Q: What does DFT (LDA) give for ordered Mg0.5Cd0.5S0.25Se0.75 (space group P3m1) ((11-20) in-plane biaxial strain of +1%)?
A: The volume per atom is 26.1 Å^3/atom.

Q: What does DFT-PBEsol give for La2YCd (space group P4/mmm) (remark: doubtful: two programs disagree under PBEsol)?
A: The volume per atom is 29.4 Å^3/atom.

Q: What does r2SCAN+SOC give for Ga2AlBP4 (space group R3m)?
A: The volume per atom is 18.2 Å^3/atom.

Task: estimate the DFT-r2SCAN result for Ti6PdPt (space group Pm-3).
Answer: volume per atom 15.9 Å^3/atom

Q: What does DFT-r2SCAN give for CsCl2 (space group I4/mmm)?
A: The volume per atom is 39.4 Å^3/atom.

Task: estimate the DFT-HSE06 result for ordered Ta0.5Nb2.5Fe (space group I4/mmm).
Answer: volume per atom 16.7 Å^3/atom

Task: estimate the SevenNet-l3i5 (machine-learned potential) result for LaInOSe2 (space group Aem2).
Answer: volume per atom 23.5 Å^3/atom

Q: What does DFT (LDA) give for PbSnSe2 (space group P4/mmm) (+0.8% biaxial strain in the (001) plane)?
A: The volume per atom is 26.9 Å^3/atom.

Task: estimate the DFT (LDA) result for BiSbSTe2 (space group C2/m).
Answer: volume per atom 29.7 Å^3/atom

Task: estimate the HSE06+D3(BJ) result for In3GaTe2Se2 (space group R3m).
Answer: volume per atom 29.6 Å^3/atom

Q: What does PBEsol+D3 give for InGa2P3 (space group I-4m2)?
A: The volume per atom is 21.7 Å^3/atom.

Task: estimate the DFT (LDA) result for TiZnAl (space group P-6m2).
Answer: volume per atom 14.6 Å^3/atom

Q: What does MACE-MPA-0 (machine-learned potential) give for YZrAu2Ge2 (space group P3m1)?
A: The volume per atom is 20.2 Å^3/atom.

Q: What does SCAN give for La2Zn2I (space group P-6m2)?
A: The volume per atom is 28.4 Å^3/atom.

Q: What does DFT-HSE06 give for Y4SnGe3 (space group Cm)?
A: The volume per atom is 23.8 Å^3/atom.

Q: What does DFT-r2SCAN give for Li2AlIrO4 (space group P2/m) (+1% biaxial strain in the (100) plane)?
A: The volume per atom is 9.1 Å^3/atom.

Q: What does EAM (force field) give for WPt (space group Pmma)?
A: The volume per atom is 16.8 Å^3/atom.

Q: What does DFT-r2SCAN give for GdAuZn2Ga (space group I-4m2)?
A: The volume per atom is 18.8 Å^3/atom.

Experimentally, MoB (I41/amd) has a volume of 10.23 Å³/atom (diffraction).
Task: estimate the r2SCAN+rVV10+SOC result for tetragonal molybdenum monoboride.
Answer: volume per atom 10.2 Å^3/atom

Q: What does DFT (LDA) give for CsYIn2I2Br4 (space group P1)?
A: The volume per atom is 35.5 Å^3/atom.

Measurements on unstrained WSe2 (P63/mmc) find a volume of 20.26 Å³/atom (diffraction).
Task: estimate the r2SCAN+D3(BJ) result for 2H-tungsten(IV) selenide (uniaxial strain ε = -1% along [0001]).
Answer: volume per atom 20.4 Å^3/atom

Task: estimate the r2SCAN+SOC result for ScZrAu6 (space group P4/mmm).
Answer: volume per atom 18.4 Å^3/atom

Q: What does DFT-r2SCAN give for InGaAlAs3 (space group P63mc)?
A: The volume per atom is 24.7 Å^3/atom.

Q: What does DFT-PBEsol give for lanthanum yttriate (LaYO3) (space group P3m1) ((0001) in-plane biaxial strain of -1.5%)?
A: The volume per atom is 14.4 Å^3/atom.